Calculated properties

We ran HSE06 on CuAu-ordered Ga2PAs (space group P-4m2) and found that its calculated min. direct gap is 2.006 eV. Measurements on GaP0.5As0.5 (alloy, F-43m) find a smallest direct gap of 2.04 eV (polycrystal, 1e+17 carriers per cm³, 300 K, electroreflectance).
We ran HSE06 on Cd2ZnS2Se (space group P3m1) and found that its calculated min. direct gap is 1.640 eV.
When GaBP2 (space group P3m1) is calculated with HSE06@PBE, the calculated min. direct gap is 1.847 eV.
We ran HSE06 on anti-K2NiF4-type Ca4Bi2O and found that its calculated min. direct gap is 1.812 eV.
When lanthanum yttrium oxide (space group P3m1) (-2.25% [1-100] uniaxial strain, lateral dimensions fixed) is calculated with PBE0, the calculated min. direct gap is 6.818 eV.
When HfSnO4 (space group Cmmm) (ε_[001] = -1.2%, uniaxial) is calculated with WC, the calculated min. direct gap is 2.361 eV.
We ran HSE06 on cubic perovskite lanthanum gallate and found that its calculated min. direct gap is 4.966 eV. When LaGaO3 (orthorhombic perovskite, Pnma) is measured, the band gap is 4.4 eV.
We ran HSE06@PBE on Mg3ZnCd2S3Se3 (space group Cm) (+3% uniaxial strain along [010]) and found that its calculated min. direct gap is 2.529 eV.
We ran HSE06@PBE on an atomically thin sheet of SnAsSe (using the GeAsSe cell parameters) and found that its calculated min. direct gap is 2.337 eV.
We ran PBE+U on GeSi2O6 (space group C2) and found that its calculated min. direct gap is 4.737 eV.
We ran HSE06 on high quartz (silica) (+1.5% [1-100] uniaxial strain, lateral dimensions fixed) and found that its calculated min. direct gap is 7.664 eV. When unstrained SiO2 (P42/mnm) is measured, the optical gap is 8.75 eV (single crystal, 290 K, optical absorption threshold).
We ran HSE06 on cubic calcium titanate (space group Pm-3m) and found that its calculated min. direct gap is 3.890 eV. Measurements on CaTiO3 (orthorhombic perovskite, Pnma) find a smallest direct gap of 3.5 eV (Gamma-Gamma, approximate).
We ran LDA on ordered Si1.5Ge0.5C (space group Cc) and found that its calculated min. direct gap is 0.175 eV.
When Rb2NiTe2 (space group Immm) (+4.5% [100]/[010] shear strain) is calculated with HSEsol, the calculated min. direct gap is 2.114 eV.
We ran HSE06 on an atomically thin sheet of tungsten disulfide (both in-plane lattice constants changed by -1%) and found that its calculated min. direct gap is 2.419 eV.
We ran PBE on ordered Al0.6Ga0.4N (space group R-3m) and found that its calculated min. direct gap is 2.643 eV. Experimentally, Al0.6Ga0.4N (alloy, wurtzite, P63mc) has a band gap of 4.72 eV (film, 295 K, optical transmission).